Compound  Space group  Theory  Result  experiment
NaCl-type LaSe  -  r²SCAN  bulk modulus 76 GPa  bulk modulus = 74 GPa (powder, synchrotron X-ray diffraction in a diamond anvil cell)
LiCoPO4  Pnma  SevenNet-0 (machine-learned potential)  atomic volume 10.2 Å^3/atom  volume = 10.11 Å³/atom (300 K, diffraction)
Ge₂HfN₄  Pm  PET-OMAD-S (machine-learned potential)  atomic volume 13.7 Å^3/atom  -
InSc₂Y₃N₆  P3m1  GGA-PBEsol  electron effective mass m* 0.30 mₑ  -